SrSbAs in P3m1, No. 156 was studied in AM05, where its mean density of states in a window of roughly ±0.2 eV centred on EF equals 0.224 states/eV per atom.

MgBaS2O8 in R-3, No. 148 (-1.2% (10-10) biaxial strain) was studied in HSE06+BSE, where its binding energy of the first direct exciton equals 1.132 eV, its lowest bright exciton energy equals 7.163 eV and its BSE refractive index at 589 nm equals 1.717.

CoAuBi3 in P21/m (+2% biaxial strain in the (001) plane) was studied in optB88-vdW, where its mean density of states in a window of roughly ±0.2 eV centred on EF equals 0.621 states/eV per atom.

In6P3As2Sb in P-4m2, No. 115 was studied in HISS, where its calculated lowest direct bandgap equals 0.878 eV.

Within PBEsol+D3, CaAu2AgZn2 in P-3m1 is found to have a mean density of states in a window of roughly ±0.2 eV centred on EF of 0.308 states/eV per atom.

Within PBEsol, Ga7P3Bi2Sb2 in R3m, No. 160 (remark: without LO-TO splitting) is found to have a top zone-centre optical mode of 345 cm^-1.

Within SOGGA, L12 TiCo3 in Pm-3m (+1.5% biaxial strain in the (001) plane) is found to have a volume per atom of 11.2 Å^3/atom. In experiments on unstrained TiCo3 (Pm-3m), the volume is 11.38 Å³/atom (diffraction).

Within LDA, NiLa in R-3m, No. 166 is found to have a calculated band gap Eg of 0.00 eV. When NiLa (Cmcm) is measured, the band gap is 0 eV (a metal, no gap).

CuRb5SbAs in R3m, No. 160 was studied in rev-vdW-DF2, where its formation energy equals -0.34 eV per atom.

ZrSc2CaO6 in R-3, No. 148 was studied in PBEsol, where its Debye temperature (elastic) equals 601.2 K.

zinc-blende AlAs in F-43m (+1.5% biaxial strain in the (001) plane, other dimensions held) was studied in SG4, where its calculated band gap Eg equals 1.20 eV. In the lab, unstrained AlAs (F-43m) shows a band gap of 2.16 eV.

Within PBEsol, AuSbS in Pmn21, No. 31 is found to have a density of 8.240 g/cc, a nearest-neighbor distance averaged over all atoms of 2.479 angstrom, a unit cell dimension a of 3.874 angstrom, a lattice parameter b of 4.861 angstrom and an Au-site bond length averaged over the 6 nearest neighbours of 2.757 angstrom.